First-principles data

1. LaHf3 (P-6m2): PBEsol volume 24 Å³/atom
2. Ge-III, -1.5% equibiaxial strain in (001): HSE06 volume 20 Å³/atom; vs measured: unstrained Ge (P43212): volume = 20.45 Å³/atom (diffraction)
3. AgCoZnGa (F-43m): r2SCAN volume 14 Å³/atom
4. orthorhombic In$_4$LaCa (Imm2, #44): BEEF-vdW volume 29 Å³/atom
5. rhombohedral ZnGaInO$_4$ (R3m, #160), -2% equibiaxial strain in (0001): optPBE-vdW volume 12 Å³/atom
6. CdTe, +2% equibiaxial strain in (111): PBEsol volume 35 Å³/atom; vs measured: unstrained CdTe (F-43m): volume = 34.01 Å³/atom (diffraction)
7. monoclinic AlMo$_5$ (P2/m, #10): LDA volume 15 Å³/atom
8. cubic InAu$_2$ (Fd$\bar{3}$m, #227): optB88-vdW volume 21 Å³/atom
9. hexagonal HfS$_2$ (P6$_3$mc, #186): LDA volume 21 Å³/atom
10. tetragonal NbSr$_2$O$_4$ (I4/mmm, #139): TM volume 15 Å³/atom
11. tetragonal Rh$_5$Ag$_2$ (I4/mmm, #139): PET-MAD-S 1.6 (machine-learned potential) volume 15 Å³/atom
12. monoclinic Pb$_5$Se$_4$Te (C2/m, #12), under uniaxial strain of +0.75% in the [001] direction: HSE06 volume 30 Å³/atom
13. tetragonal Al$_3$P$_2$Sb (I$\bar{4}$m2, #119), -2% equibiaxial strain in (001): PBEsol volume 23 Å³/atom
14. tetragonal CaSnN2 (calcium tin nitride) (I-42d): PBEsol volume 16 Å³/atom
15. monoclinic Zn$_2$PdNiRh$_2$Ca$_4$ (Cm, #8): HSEsol volume 20 Å³/atom
16. orthorhombic ReTi$_2$V$_9$ (Cmmm, #65): HSE06 volume 14 Å³/atom